Computed values

NiAs-type CuSn [P6_3/mmc], (10-10) in-plane biaxial strain of +1.2% by PET-OMAD-S (machine-learned potential) => cell volume per atom 18.5 Å3/atom; vs experiment: unstrained CuSn (P63/mmc): volume 19.33 Å³/atom (diffraction)
MgZn3S2Se2 [R3m] by r²SCAN (remark: without LO-TO splitting) => highest Γ-point phonon frequency 333 cm^-1
Al2As2GaSb [I-4m2] by HSE => computed lowest direct bandgap 1.747 eV
strontium metaphosphate [C2/m] by r2SCAN+D3(BJ)-ATM => lowest optical phonon frequency at Γ (imaginary shown as negative) -194.1 cm^-1, average high-frequency dielectric constant 3.148, polarization-averaged long-wavelength refractive index 1.774; vs experiment: SrP2O6 (amorphous): refractive index 1.5591 (at 546.06 nm, melt-quenched glass)
NbO4Tl3 [Imm2], pressure: 6 GPa by RS-DDH => computed lowest direct bandgap 3.432 eV
InSnZn4Zr6 [I4/mmm] by PET-OMAD-S (machine-learned potential) => B0 105 GPa
CaHf2O7Zr [C2], (001) in-plane biaxial strain of +1% by revM06 => computed lowest direct bandgap 7.832 eV
CuInMgPt [F-43m] by PET-OMAD-S (machine-learned potential) => B0 114 GPa
CdO2SSeZn3 [P1] by GGA-PBEsol => cell volume per atom 16.7 Å3/atom
O2PtRh [R-3m] by HSE => computed E_gap 0.00 eV
AsIn3NSb [P3m1], uniaxial strain ε = -1% along [1-100] by GGA-PBEsol (remark: doubtful) => electron-phonon coupling strength λ 0.435, mean free path of electrons at room temperature 5.726 nm
SrOs2O6 [P-31m], +1% biaxial strain in the (0001) plane by r²SCAN => cell length a 5.358 angstrom, unit cell dimension c 5.056 angstrom, theoretical density 7.452 g/cm³, average nearest-neighbour interatomic distance 2.018 angstrom, minimum distance from Os to its nearest neighbors 1.951 angstrom, distance from osmium to the furthest atom in its first coordination sphere 1.951 angstrom